ordered YSe<sub>0.75</sub>S<sub>0.25</sub> (Pm-3m, cubic) by DFT-LDA -> bulk modulus 97 GPa
Sc<sub>4</sub>C<sub>3</sub> (R-3m, rhombohedral) by PET-OMat-S+D3(BJ) (machine-learned potential) -> elastic constant C44 53.28 GPa, Poisson's ratio (Hill average) 0.355, longitudinal speed of sound in a polycrystal 7.283 km/s, transverse speed of sound in a polycrystal 3.450 km/s, elastic Debye temperature 461.7 K
LuRu<sub>2</sub>Si<sub>2</sub> (I4/mmm, tetragonal), on the lattice of LaRu2Si2 by LAK -> density of states within about 0.2 eV of the Fermi level 0.495 states/eV per atom
antifluorite disodium sulfide, at 6 GPa by HSE06 hybrid DFT -> calculated smallest direct gap 4.126 eV
hexagonal close-packed elemental ruthenium, at 6 GPa by r2SCAN meta-GGA -> density of states within about 0.2 eV of the Fermi level 0.733 states/eV per atom, mean Fermi velocity 7.311 10⁵ m/s
molybdenum monophosphide (P-6m2, hexagonal), at 16 GPa by r2SCAN meta-GGA -> volume 14 Å³/atom [experimental value: MoP (P-6m2) at ambient pressure: volume 14.35 Å³/atom (diffraction)]
ordered In<sub>0.5</sub>Al<sub>0.5</sub>P (P3m1, trigonal) by DFT (PBEsol) -> hole mass (harmonic mean over directions) 0.296 m_e
ZrTiC (R3m, rhombohedral) by SevenNet-l3i5 (machine-learned potential) -> volume 16 Å³/atom
zinc-blende mercury(II) selenide, at 8 GPa by PBE+D4 -> volume 26 Å³/atom [experimental value: HgSe (F-43m) at ambient pressure: volume 28.15 Å³/atom (diffraction)]
Li<sub>2</sub>CAs<sub>2</sub> (I4/mmm, tetragonal) by DFT (PBEsol) (remark: doubtful) -> mean electronic relative permittivity 12.55, long-wavelength refractive index (mean over directions) 3.543
Ga<sub>2</sub>AlP<sub>2</sub>As (I-4m2, tetragonal) by DFT-LDA (remark: doubtful) -> electron effective mass 0.13 m_e
AlNbCN (P3m1, trigonal) by r2SCAN meta-GGA -> density of states within about 0.2 eV of the Fermi level 0.605 states/eV per atom, mean Fermi velocity 2.285 10⁵ m/s, Drude plasma energy (mean over directions) 3.070 eV, Drude plasma energy (in the basal plane) 3.315 eV, Drude plasma energy (along c) 2.512 eV, resistivity times mean free path, ρλ (mean over directions) 13.21 10⁻¹⁶ Ω m²
Ag3Rh (P-6m2) by DFT (PBE) (remark: doubtful) -> magnetic moment 0.1 μB/atom
ordered Hf<sub>0.5</sub>Zr<sub>0.5</sub>VN<sub>2</sub> (Cmmm, orthorhombic) by DFT (PBEsol) (remark: not the ground state) -> magnetic moment 0.2 μB/atom
ordered Sn<sub>0.375</sub>Ge<sub>0.625</sub> (P-43m, cubic) by DFT (PBEsol) -> calculated band gap 0.0 eV
L12 LaPd<sub>3</sub> (Pm-3m, cubic), -3.6% biaxial strain in the (001) plane by r2SCAN meta-GGA (remark: without LO-TO splitting) -> highest zone-center phonon 170 cm-1